GeAsSe (space group Pnna, no. 52), sheet, 3-layer-thick film
functional: revPBE+D3(BJ)
calculated smallest direct gap: 1.841 eV

Al5P4As (space group I-4), (100) surface, 13.1 Å film
functional: HSE06@PBE
calculated smallest direct gap: 1.579 eV

BAs (space group P-6m2, no. 187), sheet, 3-layer-thick film
functional: HSE06@PBE
calculated smallest direct gap: 1.068 eV
lab value: bulk BAs (zinc blende, F-43m): smallest direct gap 4.12 eV (300 K, spectroscopic ellipsometry)

YAgTe2 (100) surface (space group P-42_1m, no. 113), 13.8 Å thick film
functional: PBE
calculated smallest direct gap: 0.886 eV

SiSn (space group Amm2, no. 38)
functional: HSE06@PBE
remark: doubtful: the step to a band edge, which was taken from another method's bands, may not hold here
calculated smallest direct gap: 0.825 eV

Zn4S3Se (space group P3m1, no. 156)
functional: HSE06@PBE
calculated smallest direct gap: 2.928 eV

rhombohedral BN
functional: HSE06@PBE
calculated smallest direct gap: 6.125 eV
lab value: BN (hexagonal (layered), P63/mmc): smallest direct gap 6.42 eV (film, 300 K, photocurrent excitation spectroscopy)

Ge4NF4Cl (space group Cm), sheet, 2 layers
functional: HSE06@PBE
calculated smallest direct gap: 2.983 eV

antifluorite Li2S (space group Fm-3m), (110) surface, 4.0 Å film
functional: HSE06@PBE
calculated smallest direct gap: 4.377 eV

GaAlO3 (0001) surface (space group R-3, no. 148), 17.9 Å thick film
functional: HSE06@PBE
calculated smallest direct gap: 5.297 eV
lab value: GaAlO3 (alloy, R-3c): band gap 6.45 eV (film, XPS energy-loss onset)

InAgTe2 (space group P-421m), (100) surface, 14.7 Å film
functional: r2SCAN+D3(BJ)
calculated smallest direct gap: 1.122 eV
lab value: bulk InAgTe2 (I-42d): smallest direct gap 1.12 eV (300 K, absorption)

TaNbAsP (010) surface (space group Imm2, no. 44), 3.4 Å thick film
functional: PBEsol
remark: doubtful: the gap is so narrow that the bands may be crossed or inverted
calculated smallest direct gap: 0.101 eV

tetragonal HfO2 (100) surface, 8.9 Å thick film
functional: PBE
calculated smallest direct gap: 3.409 eV
lab value: bulk HfO2 (phase not stated): smallest direct gap 5.9 eV

InGaSe2 (space group Pm)
functional: LDA
calculated smallest direct gap: 0.298 eV

MgO (110) surface, 10.5 Å thick film
functional: HSE03
calculated smallest direct gap: 3.159 eV
lab value: bulk MgO (Fm-3m): band gap 7.83 eV

rock-salt BaS (110) surface (space group Fm-3m, no. 225), 17.8 Å thick film
functional: PBE0@PBE
calculated smallest direct gap: 3.442 eV
lab value: bulk BaS (NaCl structure, Fm-3m): smallest direct gap 3.94 eV (2 K, at X)

CsO3Cl (100) surface (space group Pmn2_1, no. 31), 16.4 Å thick film
functional: HSE06@PBE
calculated smallest direct gap: 6.761 eV

Li2GaAlO4 (010) surface (space group C2/m, no. 12), 7.1 Å thick film
functional: HSE06@PBE
calculated smallest direct gap: 4.360 eV

Na2S (space group Pnma), (001) surface, 12.5 Å film
functional: HSE06@PBE
calculated smallest direct gap: 2.887 eV

AlInO3 (space group R3c), (11-20) surface, 7.7 Å film
functional: HSE06@PBE
calculated smallest direct gap: 3.301 eV

LaSi2NbO8 (space group I-4m2, no. 119)
functional: HSEsol
calculated smallest direct gap: 3.993 eV

Pb3SSe2 (010) surface (space group Immm, no. 71), 6.0 Å thick film
functional: r2SCAN
calculated smallest direct gap: 1.791 eV

B2 CsI
functional: PBE0@PBE
calculated smallest direct gap: 5.786 eV
lab value: band gap 6.2 eV

Sn4Se5S3 (space group Cm, no. 8)
functional: HSE06@PBE
calculated smallest direct gap: 1.599 eV